Calculated properties

LuRu3B2 [P6/mmm] / MACE-MPA-0 (machine-learned potential) / average volume per atom: 13 Å³/atom [experiment: volume 12.88 Å³/atom (diffraction)]
SnSi2 [P3m1], (11-20) surface, 8.2 Å film, hydrogen-capped / r2SCAN+D3(BJ) (remark: doubtful: it includes the strain energy of another functional's geometry) / excess energy per unit surface area vs. the bulk and free H2 molecules: 0.246 J m⁻²